LaVO3 (Pm-3m): calculated and measured properties

### Volume
| source | value | notes |
|---|---|---|
| AM05 | 11.37 Å³/atom | calculated |
| SevenNet-l3i5 (machine-learned potential) | 12.42 Å³/atom | calculated |
| PET-OMat-S (machine-learned potential) | 12.41 Å³/atom | calculated |
| PBEsol | 11.32 Å³/atom | calculated |
| PBEsol+U | 11.33 Å³/atom | calculated |
| measured | 11.96 Å³/atom | diffraction |

### Lattice constant a
| source | value | notes |
|---|---|---|
| PBEsol | 3.839 Å | calculated |
| measured | 3.91 Å | perovskite |